optB86b-vdW run on hcp Cd in P63/mmc finished: elastic constant C33 = 50.6 GPa, elastic constant C44 = 14.1 GPa, elastic constant C66 = 24.1 GPa; vs experimental value: C33 51.3 GPa (hcp, single crystal), C44 20.25 GPa (single crystal, 300 K), C66 36.5 GPa (hexagonal, single crystal)
B3LYP run on scheelite CaWO4 finished: elastic constant C33 = 118 GPa, elastic constant C44 = 30.3 GPa, elastic constant C66 = 37.5 GPa; vs experimental value: C33 128 GPa (single crystal, 293 K), C44 35.2 GPa (1.5 K, ultrasound velocities), C66 47.7 GPa (4.2 K, ultrasound velocities)
RPBE run on spinel Sn3N4 finished: elastic constant C33 = 227 GPa, elastic constant C44 = 120 GPa, elastic constant C66 = 120 GPa
revPBE+D3 run on wolframite InNbO4 finished: elastic constant C33 = 266 GPa, elastic constant C44 = 64.5 GPa, elastic constant C66 = 51.6 GPa
rVV10 run on CuAs2O4 in P42/mbc finished: elastic constant C33 = 130 GPa, elastic constant C44 = 4.7 GPa, elastic constant C66 = 25.8 GPa
DFT-LDA run on CeRhAs in Pnma finished: elastic constant C33 = 241 GPa, elastic constant C44 = 43.7 GPa, elastic constant C66 = 47.1 GPa
rVV10 run on euclase (BeAlSiO4(OH)) finished: elastic constant C33 = 299 GPa, elastic constant C44 = 100 GPa, elastic constant C66 = 73.6 GPa
BEEF-vdW run on rock salt SrTe in Fm-3m, No. 225 finished: elastic constant C33 = 71.0 GPa, elastic constant C44 = 15.1 GPa, elastic constant C66 = 15.1 GPa
optB86b-vdW run on orthorhombic ZnSb in Pbca, No. 61 finished: elastic constant C33 = 90.1 GPa, elastic constant C44 = 19.0 GPa, elastic constant C66 = 31.5 GPa
rev-vdW-DF2 run on matlockite-type BaClF in P4/nmm finished: elastic constant C33 = 66.5 GPa, elastic constant C44 = 20.6 GPa, elastic constant C66 = 25.3 GPa; vs experimental value: C33 65.6 GPa (sound velocities), C44 20.4 GPa (sound velocities), C66 23.8 GPa (sound velocities)
rVV10 run on skutterudite IrAs3 finished: elastic constant C33 = 231 GPa, elastic constant C44 = 73.7 GPa, elastic constant C66 = 73.7 GPa
BEEF-vdW run on Ca4GdO(BO3)3 in Cm, No. 8 finished: elastic constant C33 = 148 GPa, elastic constant C44 = 29.7 GPa, elastic constant C66 = 49.2 GPa
vdW-DF3-opt2 run on V in Im-3m finished: elastic constant C33 = 281 GPa, elastic constant C44 = 14.9 GPa, elastic constant C66 = 14.9 GPa; vs experimental value: C44 42.6 GPa (single crystal)
B3LYP run on BaFeSi4O10 in P4/ncc, No. 130 finished: elastic constant C33 = 94.0 GPa, elastic constant C44 = 17.3 GPa, elastic constant C66 = 44.9 GPa
r2SCAN+rVV10 run on wurtzite CdSe in P63mc, No. 186 finished: elastic constant C33 = 83.1 GPa, elastic constant C44 = 12.1 GPa, elastic constant C66 = 13.3 GPa; vs experimental value: C33 83.6 GPa (hexagonal, single crystal, constant electric field), C44 13.4 GPa (hexagonal, single crystal, 298 K), C66 14.3 GPa
HSEsol run on eitelite Na2Mg(CO3)2 finished: elastic constant C33 = 105 GPa, elastic constant C44 = 24.1 GPa, elastic constant C66 = 69.0 GPa